DFT results

Compound	Symmetry	System	Functional	Remark	Result	expt.
pyrochlore Lu2V2O7	Fd-3m	-	DFT (r2SCAN)	-	volume 11.1 Å3/atom	-
magnesium zinc cadmium oxide (Mg$_{2}$ZnCdO$_{4}$)	C2/m	-	hybrid DFT (HSE06)	-	theoretical band gap 3.50 eV	-
intermetallic RhAuCd$_{2}$In$_{2}$	P4/mmm	-	r²SCAN+SOC	-	average DOS within approximately ±0.4 eV of the Fermi level 0.441 states/eV per atom	-
intermetallic LiScRhPt	F$\bar{4}$3m	-	DFT (r2SCAN)	-	volume 14.9 Å3/atom	-
ZrSn$_{2}$S$_{4}$Se$_{2}$	Cm	+2.4% uniaxial strain along [010]	r²SCAN+D3(BJ)	-	m$_{h}$* (harmonic average over directions) 1.035 m₀; E$_{strained}$ − E$_{unstrained}$ 4.803 meV per atom; σ (uniaxial, tension positive) 2.612 GPa	-
calcium bismuth oxide (Ca$_{3}$BiO$_{6}$)	R$\bar{3}$	-	SevenNet-l3i5 (machine-learned potential)	-	C$_{44}$ 33.81 GPa; Poisson's ratio (Voigt–Reuss–Hill average) 0.310; isotropic aggregate V$_{P}$ 5.296 km/s; S-wave velocity of the polycrystalline material 2.778 km/s; Debye temperature Θ$_{D}$ from the average sound velocity 372.7 K	-
intermetallic HfRh$_{5}$	Cmmm	-	DFT (r2SCAN)	-	mass density 13.10 g cm⁻³; mean nearest-neighbour distance 2.706 Å; lattice parameter a 3.866 Å; b lattice parameter 11.74 Å; c-axis lattice parameter 3.870 Å; ⟨d$_{NN}$⟩ (Hf site, 12-fold coordination) 2.761 Å	-
A15 Ta$_{3}$Au	-	-3% biaxial strain in the (111) plane, other dimensions held	DFT (r2SCAN)	-	average DOS within approximately ±0.2 eV of the Fermi level 1.329 states/eV per atom; E$_{strained}$ − E$_{unstrained}$ 49.02 meV per atom; avg. in-plane stress (+ = tension) -15.81 GPa	-
niobium vanadium oxide (NbVO$_{5}$)	P4/nmm	-	DFT-PBEsol	doubtful	average electron effective mass 0.93 m₀	-
lead oxide (PbO$_{2}$)	I4$_{1}$/amd	+3% biaxial strain in the (100) plane	DFT (r2SCAN)	-	volume 16.6 Å3/atom	unstrained PbO2 (P42/mnm): volume = 13.88 Å³/atom (diffraction)
intermetallic Hf$_{4}$ZrMn$_{5}$	P4/mmm	spins ferromagnetic	DFT-PBEsol	doubtful: the run may have ended in a false, metastable or unconverged electronic or spin state	average DOS within approximately ±0.4 eV of the Fermi level 1.369 states/eV per atom; spin polarization around the Fermi energy -27.29 %; max. atomic spin moment m$_{s}$ 0.804 Bohr magnetons	-
MgCd2Cl6	C2/m	-	vdW-DF2	-	average electron effective mass 0.39 m₀	-